Calculated properties

Task: estimate the r2SCAN result for AgCuSc (space group I4mm, no. 107).
Answer: resistivity from phonons at 300 K (in the basal plane) 10.37 μΩ cm, resistivity from phonons at 300 K (along c) 12.14 μΩ cm, electron-phonon coupling constant λ 0.176 and electrons' mean free path at 300 K 14.95 nm

Q: What does r2SCAN give for PtTa (space group P4/mmm, no. 123)?
A: The resistivity from phonons at 300 K (in the basal plane) is 10.27 μΩ cm, the resistivity from phonons at 300 K (along c) is 9.436 μΩ cm, the electron-phonon coupling constant λ is 0.335 and the electrons' mean free path at 300 K is 10.13 nm.

Task: estimate the r2SCAN result for AlCuLaSi2 (space group I4mm, no. 107) (fixed LaPtAlSi2 cell).
Answer: resistivity from phonons at 300 K (in the basal plane) 16.77 μΩ cm, resistivity from phonons at 300 K (along c) 62.73 μΩ cm, electron-phonon coupling constant λ 0.481 and electrons' mean free path at 300 K 8.847 nm

Q: What does PBEsol give for WVHf (space group P3m1, no. 156) (fixed TiVW cell)?
A: The resistivity from phonons at 300 K (in the basal plane) is 24.91 μΩ cm, the resistivity from phonons at 300 K (along c) is 19.04 μΩ cm, the electron-phonon coupling constant λ is 0.759 and the electrons' mean free path at 300 K is 3.526 nm.

Task: estimate the r2SCAN result for W2GeSi3 (space group P4/mmm, no. 123).
Answer: resistivity from phonons at 300 K (in the basal plane) 15.06 μΩ cm, resistivity from phonons at 300 K (along c) 10.17 μΩ cm, electron-phonon coupling constant λ 0.093 and electrons' mean free path at 300 K 41.45 nm

Q: What does r2SCAN give for Mo3V3Sb2 (space group R32, no. 155)?
A: The resistivity from phonons at 300 K (in the basal plane) is 31.43 μΩ cm, the resistivity from phonons at 300 K (along c) is 31.70 μΩ cm, the electron-phonon coupling constant λ is 0.551 and the electrons' mean free path at 300 K is 3.967 nm.

Q: What does r2SCAN give for VWC2 (space group P31m, no. 157) (fixed WTiC2 cell)?
A: The resistivity from phonons at 300 K (in the basal plane) is 55.30 μΩ cm, the resistivity from phonons at 300 K (along c) is 110.9 μΩ cm, the electron-phonon coupling constant λ is 0.725 and the electrons' mean free path at 300 K is 2.667 nm.

Task: estimate the r2SCAN result for In3ZnSc3Si2 (space group P-62m, no. 189).
Answer: resistivity from phonons at 300 K (in the basal plane) 55.95 μΩ cm, resistivity from phonons at 300 K (along c) 67.71 μΩ cm, electron-phonon coupling constant λ 0.540 and electrons' mean free path at 300 K 3.687 nm

Q: What does r2SCAN give for GaIn2Te3 (space group P-3m1, no. 164) ((0001) plane strained biaxially by +2%)?
A: The resistivity from phonons at 300 K (in the basal plane) is 43.57 μΩ cm, the resistivity from phonons at 300 K (along c) is 44.08 μΩ cm, the electron-phonon coupling constant λ is 0.814 and the electrons' mean free path at 300 K is 4.119 nm.

As measured, SnNi3 (P63/mmc) has a resistivity of 6.5 μΩ cm (single crystal, 300 K, resistivity with current along c).
Q: What does r2SCAN give for SnNi3 (space group I4/mmm, no. 139)?
A: The resistivity from phonons at 300 K (in the basal plane) is 9.591 μΩ cm, the resistivity from phonons at 300 K (along c) is 4.789 μΩ cm, the electron-phonon coupling constant λ is 0.146 and the electrons' mean free path at 300 K is 13.65 nm.

Q: What does PBEsol give for Cu3Y3SiGe2 (space group P-62m, no. 189) (remark: doubtful)?
A: The resistivity from phonons at 300 K (in the basal plane) is 84.73 μΩ cm, the resistivity from phonons at 300 K (along c) is 29.99 μΩ cm, the electron-phonon coupling constant λ is 0.135 and the electrons' mean free path at 300 K is 13.03 nm.

Task: estimate the r2SCAN result for CuBaSi (space group P-6m2, no. 187).
Answer: resistivity from phonons at 300 K (in the basal plane) 21.70 μΩ cm, resistivity from phonons at 300 K (along c) 308.0 μΩ cm, electron-phonon coupling constant λ 0.488 and electrons' mean free path at 300 K 6.215 nm

Q: What does PBEsol give for MoZr (space group P4/nmm, no. 129)?
A: The resistivity from phonons at 300 K (in the basal plane) is 18.22 μΩ cm, the resistivity from phonons at 300 K (along c) is 27.99 μΩ cm, the electron-phonon coupling constant λ is 0.586 and the electrons' mean free path at 300 K is 4.632 nm.

Task: estimate the r2SCAN result for Ti2SiSb3 (space group P-4m2, no. 115).
Answer: resistivity from phonons at 300 K (in the basal plane) 28.22 μΩ cm, resistivity from phonons at 300 K (along c) 159.1 μΩ cm, electron-phonon coupling constant λ 0.305 and electrons' mean free path at 300 K 7.323 nm

Experiment gives unstrained ZrN (Fm-3m) an electron–phonon coupling constant of 0.67. Experiment gives unstrained ZrN (NaCl type, Fm-3m) a resistivity of 13.6 μΩ cm (298 K). Experiment gives unstrained ZrN (fcc, Fm-3m) a resistivity of 21 μΩ cm.
Q: What does r2SCAN give for rock-salt zirconium(III) nitride (uniaxially strained by +1.5% along [111])?
A: The resistivity from phonons at 300 K (in the basal plane) is 15.12 μΩ cm, the resistivity from phonons at 300 K (along c) is 15.16 μΩ cm, the electron-phonon coupling constant λ is 0.853 and the electrons' mean free path at 300 K is 4.656 nm.

Q: What does r2SCAN give for Zn2AuBa (space group R3m, no. 160)?
A: The resistivity from phonons at 300 K (in the basal plane) is 24.29 μΩ cm, the resistivity from phonons at 300 K (along c) is 108.3 μΩ cm, the electron-phonon coupling constant λ is 0.669 and the electrons' mean free path at 300 K is 4.960 nm.

Task: estimate the r2SCAN result for ZnCu3 (space group P4/mmm, no. 123).
Answer: resistivity from phonons at 300 K (in the basal plane) 2.998 μΩ cm, resistivity from phonons at 300 K (along c) 2.998 μΩ cm, electron-phonon coupling constant λ 0.199 and electrons' mean free path at 300 K 25.27 nm

Task: estimate the PBEsol result for InTi2N (space group P63/mmc, no. 194).
Answer: resistivity from phonons at 300 K (in the basal plane) 31.84 μΩ cm, resistivity from phonons at 300 K (along c) 32.09 μΩ cm, electron-phonon coupling constant λ 0.411 and electrons' mean free path at 300 K 7.642 nm

Task: estimate the r2SCAN result for Mg3CuAg2 (space group P4/mmm).
Answer: resistivity from phonons at 300 K (in the basal plane) 4.002 μΩ cm, resistivity from phonons at 300 K (along c) 4.371 μΩ cm, electron-phonon coupling constant λ 0.245 and electrons' mean free path at 300 K 23.80 nm

Q: What does r2SCAN give for ZrScO (space group P4/nmm, no. 129)?
A: The resistivity from phonons at 300 K (in the basal plane) is 83.06 μΩ cm, the resistivity from phonons at 300 K (along c) is 65.86 μΩ cm, the electron-phonon coupling constant λ is 0.974 and the electrons' mean free path at 300 K is 1.934 nm.

Q: What does r2SCAN give for AlZnCuBa (space group R3m, no. 160)?
A: The resistivity from phonons at 300 K (in the basal plane) is 23.76 μΩ cm, the resistivity from phonons at 300 K (along c) is 81.44 μΩ cm, the electron-phonon coupling constant λ is 0.626 and the electrons' mean free path at 300 K is 6.732 nm.

Q: What does r2SCAN give for VNbN2 (space group P3m1, no. 156)?
A: The resistivity from phonons at 300 K (in the basal plane) is 90.40 μΩ cm, the resistivity from phonons at 300 K (along c) is 80.35 μΩ cm, the electron-phonon coupling constant λ is 0.879 and the electrons' mean free path at 300 K is 2.273 nm.

Q: What does r2SCAN give for Cu3NiMg2 (space group R-3m, no. 166)?
A: The resistivity from phonons at 300 K (in the basal plane) is 6.022 μΩ cm, the resistivity from phonons at 300 K (along c) is 8.895 μΩ cm, the electron-phonon coupling constant λ is 0.175 and the electrons' mean free path at 300 K is 18.98 nm.

Task: estimate the r2SCAN result for HfTi2Sb (space group P4/mmm, no. 123) (fixed Ti2NbSb cell).
Answer: resistivity from phonons at 300 K (in the basal plane) 70.27 μΩ cm, resistivity from phonons at 300 K (along c) 45.72 μΩ cm, electron-phonon coupling constant λ 0.599 and electrons' mean free path at 300 K 2.456 nm